Computed values

Measurements on unstrained AgInO2 (3-layer polytype, R-3m) find a smallest direct gap of 3.0 eV (powder, diffuse reflectance). Calculations on delafossite AgInO2 in R-3m (-3% biaxial strain in the (11-20) plane) with DFT (LDA) yield a computed smallest direct gap of 1.170 eV.
With DFT-HSE06, we obtain for YAgSe2 in C2/m a computed smallest direct gap of 2.678 eV.
With rev-vdW-DF2, we obtain for C18Br2F10N2S2 in P21/c a computed smallest direct gap of 2.318 eV.
Calculations on TlNbO4 in P2/c (on the lattice of InNbO4) with DFT-PBEsol yield a computed smallest direct gap of 2.533 eV.
With DFT-HSE06, we obtain for LaInOSe2 in Aem2 a computed smallest direct gap of 1.713 eV.
With DFT-HSE06, we obtain for Y2Sc3GaN6 in Pm a computed smallest direct gap of 1.316 eV.
Calculations on Nb2MoO8 in Cmm2 with DFT-HSE06 yield a computed smallest direct gap of 2.929 eV and a hole mass (harmonic mean over directions) of 2.136 m_e.
Calculations on SrCaZnS3 in Cmcm (on the lattice of BaCaZnS3) with DFT-HSE06 yield a computed smallest direct gap of 3.409 eV.
In the lab, Sr3SiO (Pnma) shows an optical gap of 0.84 eV (from a Tauc plot for a direct gap, at room temperature, by diffuse reflectance, on a pressed powder). With DFT-HSE06, we obtain for orthorhombic inverse perovskite Sr3SiO (+2.25% shear strain between [100] and [010]) a computed smallest direct gap of 0.838 eV.
In the lab, unstrained InS (orthorhombic, Pnnm) shows a smallest direct gap of 2.58 eV (single crystal, 10 K, optical absorption). Calculations on InS in Pnnm (+3.38% shear strain between [010] and [100]) with r²SCANh yield a computed smallest direct gap of 2.648 eV and a median energy of the optical transitions of 5.290 eV.
With r²SCAN0, we obtain for Ta2Se5 in C2/c (remark: doubtful) a computed smallest direct gap of 1.165 eV.
Calculations on In2Al5P5As2 in R3m with DFT-HSE06 yield a computed smallest direct gap of 2.420 eV.